compound & space group & case & measured & theory & remark & result \\
\hline
AgIr3Ni2 & P3m1 & on the lattice of RuIr3Ni2 & - & DFT-PBEsol & doubtful: the run may have ended in a false, metastable or unconverged electronic or spin state & D(E) averaged from about 0.2 eV below to about 0.2 eV above EF 1.332 states/eV per atom; largest local spin magnetic moment μ_spin 0.020 μB; degree of spin polarisation around EF 2.24 % \\
fcc Ni & - & - & saturation moment per atom = 0.6 μB (bulk value) & DFT-PBEsol & - & net spin moment 0.58 μB per atom \\
rhombohedral PdAu & R-3m & - & - & DFT-PBEsol & - & E_f -0.06 eV per atom \\
trigonal Ge2SbGaTe5 & P3m1 & +0.5% biaxial strain in the (0001) plane & - & rev-vdW-DF2 & - & E_strained − E_unstrained 0.225 meV/atom; half-trace of the in-plane stress tensor (compression negative) 0.340 GPa \\
NiClI & - & sheet, +0.5% biaxial strain in its plane & - & LDA+U & doubtful & electron affinity 5.53 eV \\
rhombohedral BaHgF4 & R-3m & - & - & PET-MAD-S 1.6 (machine-learned potential) & - & V/N 17.0 Å3/atom \\
WPI & P-6m2 & - & - & PET-OMat-S (machine-learned potential) & doubtful: it includes the strain energy of another functional's geometry & E_f 0.41 eV per atom \\
WMoTe4 & - & 2D sheet & - & DFT-r2SCAN & - & electron affinity 3.64 eV \\
hexagonal ZrHfS4 & P-6m2 & - & - & DFT (LDA) & - & V/N 20.7 Å3/atom \\
TiO2-II & Pbcn & - & TiO2 (anatase, I41/amd): electron mass = 1 m_e (approximate) & DFT-PBEsol & doubtful & electron band mass 1.95 mₑ \\
β-brass (CuZn) & - & - & - & PET-OMAD-S (machine-learned potential) & - & energy per atom referenced to the CuPt-type structure -22.27 meV/atom \\
hexagonal BaW6O18 & P6mm & +1.5% biaxial strain in the (0001) plane & - & DFT-PBEsol & doubtful & E_strained − E_unstrained 8.339 meV/atom \\
KVOS & Pmm2 & on the lattice of KVOSe & - & DFT-PBEsol & - & net spin moment 0.50 μB per atom \\
tetragonal Sr2HfNbO6 & P4/mmm & - & - & DFT-PBE & - & incompressibility 166 GPa \\
tetragonal HfZrC2 & P4/mmm & -1.5% uniaxial strain along [100] & - & DFT-PBEsol & - & D(E) averaged from about 0.2 eV below to about 0.2 eV above EF 0.141 states/eV per atom \\
tetragonal Rb3CrBr6 & I4/mmm & - & - & DFT-PBEsol & - & largest local spin magnetic moment μ_spin 2.739 μB \\
hexagonal Mg2WB6 & P6/mmm & - & - & PET-OMat-S (machine-learned potential) & - & Hill shear modulus 142.8 GPa; Hill-averaged Young's modulus 343.7 GPa; elastic stiffness constant C11 533.9 GPa; elastic stiffness constant C12 79.34 GPa; elastic stiffness constant C13 64.59 GPa; elastic stiffness constant C33 310.0 GPa \\
orthorhombic Hf2ZrTiO8 & C222 & +1.5% biaxial strain in the (001) plane, other dimensions held & - & DFT-r2SCAN & - & lowest optical phonon frequency at Γ (imaginary shown as negative) 108.2 cm^-1 \\
trigonal MgCdZn2S4 & P3m1 & - & - & DFT (LDA) & - & direction-averaged hole mass mh (harmonic mean) 0.605 mₑ \\
YTe2I2 & - & 2D sheet & - & DFT-PBEsol & without LO-TO splitting & highest phonon wavenumber at q = 0 (without LO–TO splitting) 229 cm^-1 \\
hexagonal InN & - & +1% biaxial strain in the (0001) plane & unstrained InN (P63mc): band gap = 0.7 eV (approximate) & DFT-PBEsol & doubtful: the gap is so narrow that the bands may be crossed or inverted & calculated VBM–CBM gap 0.02 eV \\
NiCu4 & C2/m & - & - & WC & - & V/N 11.0 Å3/atom \\
orthorhombic LiSbO2 & Pmma & +1% biaxial strain in the (001) plane & - & HSE06@PBE & - & calculated minimum direct band gap 3.088 eV \\
tetragonal CuGaI4 & I-4 & +1.5% biaxial strain in the (001) plane & unstrained CuGaI4 (I-4): volume = 35.91 Å³/atom (diffraction) & PET-OMAD-S (machine-learned potential) & - & V/N 35.8 Å3/atom \\
monoclinic Ge5Si7 & Cm & - & - & PET-MAD-S 1.6 (machine-learned potential) & without LO-TO splitting & highest phonon wavenumber at q = 0 (without LO–TO splitting) 482 cm^-1 \\
tetragonal LiBGeO4 & I-4 & -1.2% biaxial strain in the (001) plane & unstrained LiBGeO4 (I-4): volume = 9.99 Å³/atom (diffraction) & SevenNet-0 (machine-learned potential) & - & V/N 10.2 Å3/atom \\
LuGa3O6 & Cm & -1.2% biaxial strain in the (010) plane & - & DFT-PBE & - & V/N 11.9 Å3/atom \\
hawleyite (CdS) & - & +3% uniaxial strain along [001], other dimensions held & unstrained CdS (hexagonal, P63mc): static permittivity = 8.9 (single crystal) & DFT-PBEsol & doubtful & static relative permittivity 10.4 \\
GdScO3 & Pnma & -1% biaxial strain in the (001) plane & - & DFT-PBE & - & largest local spin magnetic moment μ_spin 6.775 μB; E_strained − E_unstrained 2.514 meV/atom; half-trace of the in-plane stress tensor (compression negative) -2.939 GPa \\
rhombohedral GaTaC2 & R3m & - & - & DFT-PBE & without LO-TO splitting & highest phonon wavenumber at q = 0 (without LO–TO splitting) 765 cm^-1 \\
cubic MoRu2Al & Fm-3m & - & - & DFT-PBE & - & V/N 14.3 Å3/atom \\
trigonal Te & P3121 & +1% biaxial strain in the (0001) plane & unstrained Te (P3121): volume = 34.00 Å³/atom (diffraction) & PBEsol+D3(BJ) & - & V/N 31.5 Å3/atom \\